DFT results

Compound, Symmetry, System, Method, Remark, Result, experiment
OsAgO₄, #82, -, DFT (r2SCAN), doubtful: it relaxed to a cell whose proportions differ from the given one's by over 8%, volume 17 Å³/atom, -
NaAgMgSnS₄, #82, -, BLYP, -, formation energy -0.9 eV/atom, -
SrCa2SSe2, Immm, "-3.6% biaxial strain in the (001) plane, other dimensions held", DFT (r2SCAN), -, calculated smallest direct gap 2.921 eV, -
In₂GaAsBi₂, #44, in the unit cell of In₂GaAsSb₂, hybrid DFT (HSE06), -, calculated band gap 0.0 eV, -
Zr₂MoAu, #123, +2.25% [100]/[001] shear strain, DFT (r2SCAN), without LO-TO splitting, highest zone-center phonon frequency 229 cm-1, -
InGaSTe₂, #9, -0.5% (001) biaxial strain, DFT (PBEsol), -, "energy relative to the unstrained cell 0.276 meV/atom; mean in-plane stress, positive in tension -0.297 GPa", -
In₂Al₅As₄Bi₃, #160, +1.6% axial strain along [11̄00] at fixed cross-section, DFT (r2SCAN), -, "energy relative to the unstrained cell 2.139 meV/atom; uniaxial stress, positive in tension 1.495 GPa", -
CdZn3Se4, R3m, -, hybrid DFT (HSE06), -, calculated smallest direct gap 1.889 eV, "CdZn3Se4 (alloy, F-43m): band gap = 2.46 eV (film, 15 K, photoluminescence)"